Simulation summary

PBEsol run on In₂MnZnF₆ [Fm3̄m] finished: modulus of rigidity (Hill average) = 24.42 GPa, Young's modulus (Voigt–Reuss–Hill average) = 66.51 GPa, C11 = 121.2 GPa, C12 = 59.72 GPa, C44 = 20.94 GPa, largest single-site spin moment (m_max) = 4.524 μB
PET-OMat-S (machine-learned potential) run on double perovskite Sr₂CoNbO₆ [Fm3̄m] finished: modulus of rigidity (Hill average) = 90.76 GPa, Young's modulus (Voigt–Reuss–Hill average) = 227.7 GPa, C11 = 273.7 GPa, C12 = 94.98 GPa, C44 = 91.71 GPa, Poisson's ratio (Voigt–Reuss–Hill average) = 0.254
r2SCAN+SOC run on Ta2Si [I4/mcm], +2.4% uniaxial strain along [110], other dimensions held finished: density of electronic states g(E) within roughly 0.2 eV on either side of the Fermi level = 0.418 states/eV per atom, E_strain = 11.47 meV/atom, uniaxial stress σ (positive in tension) = 9.256 GPa
SevenNet-l3i5 (machine-learned potential) run on Fe₆Ga₂N [P4/mmm] finished: C44 = 64.80 GPa, Poisson's ratio (Voigt–Reuss–Hill average) = 0.368, aggregate compressional wave velocity VP = 5.825 km/s, transverse wave speed cT in a polycrystalline solid = 2.662 km/s, ΘD (elastic) = 398.4 K
HSE06 run on BaSeP₂O₈ [C2/m] finished: V/N = 14.0 Å³ per atom
OFR2 run on C₁₀H₁₆N₂O₈Pd [P1], P = 0.5 GPa finished: calculated E_gap = 2.55 eV
PET-MAD-S 1.6+D3(BJ) (machine-learned potential) run on ordered GaTe₀.₃₇₅Se₀.₆₂₅ [P3m1], under biaxial strain of +3% in the (0001) plane finished: E_strain = 14.56 meV/atom, ⟨σ∥⟩ (tension positive) = 2.792 GPa
PBEsol run on Cd₄S₂SeTe [P4̄m2] (remark: without LO-TO splitting) finished: highest optical phonon frequency at Γ = 267 1/cm
PBEsol run on Sc₄FeZn₃ [P4/mmm] finished: unit-cell parameter a = 3.200 angstrom, unit cell dimension c = 13.34 angstrom, volumetric mass density = 5.248 g/cm³, mean NN distance = 2.786 angstrom
RPA@r2SCAN run on CFN [I4mm] finished: E_form = -0.02 eV/atom
GAM run on KNaNb2Se6 [Cmm2] (remark: doubtful: it relaxed to a cell whose proportions differ from the given one's by over 8%) finished: wavenumber of the lowest-lying optical phonon at the Brillouin zone centre (negative if imaginary) = 35.64 1/cm
r2SCAN run on Ge₇Si₆C₃ [R3m], P = 12 GPa finished: unit-cell parameter a = 3.501 angstrom, unit cell dimension c = 71.32 angstrom, volumetric mass density = 4.692 g/cm³, mean NN distance = 2.117 angstrom, minimum first-shell coordination distance d_min of C = 1.943 angstrom, longest C bond length in the first coordination shell = 2.098 angstrom
PBEsol run on Au₈Ag [I4/mmm], uniaxially strained by +1% along [110] finished: calculated E_gap = 0.00 eV
LDA run on Ni2P [I4/mcm] finished: V/N = 10.9 Å³ per atom [measured: Ni2P (P-62m): volume 11.17 Å³/atom (diffraction)]
vdW-DF2 run on PtCu [Pm3̄m] finished: V/N = 15.3 Å³ per atom
MACE-MPA-0 (machine-learned potential) run on La₂Pt₃Ag₃ [Amm2] finished: V/N = 21.6 Å³ per atom